SnBiSbTe4, sheet by DFT (LDA) -> calculated smallest direct gap 0.801 eV
HfAsI (P3m1, No. 156) by PET-OMAD-S+D3(BJ) (machine-learned potential) -> elastic constant C44 20.05 GPa
Lu3TaO7 (C2221) by DFT-PBEsol -> density 9.738 g/cm³, mean distance to the nearest neighbour 2.074 Å, lattice constant a 7.419 Å, lattice constant b 10.30 Å, lattice constant c 7.296 Å, mean distance from the Lu site to its first shell of neighbours 2.284 Å
TaZrSiN (R3m, No. 160) by DFT (LDA) -> lattice constant a 3.236 Å, lattice constant c 18.66 Å, density 9.249 g/cm³, mean distance to the nearest neighbour 2.294 Å
In3Au (Fm-3m), on the lattice of In3Ga by DFT-PBEsol -> mean distance to the nearest neighbour 3.142 Å, mean distance from the Au site to its 8 nearest neighbours 3.142 Å
Ti$_{2}$KCP (P4mm, No. 99) by DFT (r2SCAN) -> density of states within about 0.2 eV of the Fermi level 0.152 states/eV per atom
CoAl (C2/m, No. 12) by DFT-PBEsol -> density of states within about 0.2 eV of the Fermi level 1.025 states/eV per atom, spin polarisation near the Fermi level -33.68 %, largest spin moment on one atom 0.716 μB
TlAg2PS4 (I-42m) by PET-OMat-S (machine-learned potential) -> volume 23.5 Å³ per atom
RuCoRh (I4mm), on the lattice of RuCoNi by DFT-PBE (remark: doubtful) -> magnetic moment 0.08 μB per atom
Th$_{3}$Ge$_{2}$ (P4/mbm, No. 127), -1.5% biaxial strain in the (001) plane by DFT-PBEsol -> lowest optical phonon at the zone centre (negative if imaginary) 61.23 cm⁻¹
ZnCd$_{3}$Se$_{2}$Te$_{2}$ (Cm, No. 8), -3% uniaxial strain along [001], other dimensions held by GLLB-SC -> calculated band gap 1.27 eV
Ge$_{5}$SiN$_{8}$ (Pm, No. 6), +1% uniaxial strain along [010] by DFT-PBEsol -> electron effective mass 0.29 electron masses
Sn$_{2}$Hf$_{2}$SeS$_{7}$ (P1, No. 1), +1% biaxial strain in the (001) plane by PET-MAD-S 1.6 (machine-learned potential) -> energy relative to the unstrained cell 1.882 meV/atom, mean in-plane stress, positive in tension 1.459 GPa
VWS4, 2D slab, +2.4% in-plane biaxial strain by DFT-PBEsol -> density of states within about 0.2 eV of the Fermi level 0.459 states/eV per atom, energy relative to the unstrained cell 16.14 meV/atom, mean in-plane stress, positive in tension 3.557 N/m
GaSc4Al2N7 (I4mm), +2.25% biaxial strain in the (110) plane by LAK -> hole mass (harmonic mean over directions) 0.403 m_e
AlInPSb (R3m, No. 160), -1% biaxial strain in the (0001) plane by hybrid DFT (HSE06) -> calculated band gap 0.75 eV
HgVLu (Fmm2, No. 42), -3% biaxial strain in the (010) plane by hybrid DFT (HSE06) -> largest spin moment on one atom 2.897 μB
Ti$_{2}$PbSrO$_{6}$ (Imm2, No. 44), +3% uniaxial strain along [001] by DFT (r2SCAN) -> hole mass (harmonic mean over directions) 1.157 m_e, energy relative to the unstrained cell 4.815 meV/atom, uniaxial stress, positive in tension 3.984 GPa
ZrOS (P3m1, No. 156) by rev-vdW-DF2 -> formation energy -2.54 eV per atom
Cu (Fd-3m, No. 227) by EAM (force field) -> volume 12.3 Å³ per atom; vs experiment: Cu (Fm-3m): volume = 11.81 Å³/atom (diffraction)
Sc2InGaSe6 (R3), +2% biaxial strain in the (0001) plane, other dimensions held by GLLB-SC -> hole mass (harmonic mean over directions) 0.742 m_e
Ti$_{6}$C$_{5}$ (C2/m, No. 12), on the lattice of Hf6C5 by DFT (r2SCAN) -> density of states within about 0.4 eV of the Fermi level 0.451 states/eV per atom
ScInGa2O6 (R3), +1.5% biaxial strain in the (0001) plane, other dimensions held by DFT-PBEsol -> electron effective mass 0.29 electron masses
rhombohedral perovskite RbGeI$_{3}$ by DFT-PBEsol (remark: without LO-TO splitting) -> highest zone-center phonon 84 cm⁻¹
Nb$_{2}$TaZrN$_{4}$ (P-6m2, No. 187), -1.5% uniaxial strain along [0001] by DFT-PBEsol -> volume 10.6 Å³ per atom
AlGaAs$_{2}$ (C222, No. 21), +1.5% biaxial strain in the (010) plane by DFT (LDA) -> calculated smallest direct gap 0.540 eV
MoHfN$_{2}$ (P-3m1, No. 164), P-3m1 order with 8% unlike pairs by DFT (LDA) (remark: doubtful: it includes the strain energy of another functional's geometry) -> energy relative to the P3m1 order 12.37 meV/atom
FeAgC$_{2}$O$_{6}$ (R-3, No. 148) by DFT (r2SCAN) (remark: not the ground state) -> largest spin moment on one atom 3.974 μB
SnGeSi2O8 (Cmmm) by DFT-PBE -> calculated smallest direct gap 2.171 eV
SnHgTeSe, sheet, +0.75% uniaxial strain in its plane, at right angles to a shortest lattice vector by DFT-PBE -> energy relative to the unstrained cell 0.339 meV/atom, uniaxial stress, positive in tension 0.356 N/m
Al$_{4}$Ga$_{3}$NAs$_{6}$ (R3m, No. 160) by DFT-PBEsol -> formation energy -0.31 eV per atom
GaPbGeH (P3m1, No. 156) by MACE-MPA-0 (machine-learned potential) (remark: doubtful: it relaxed to a cell whose proportions differ from the given one's by over 8%) -> bulk modulus 26 GPa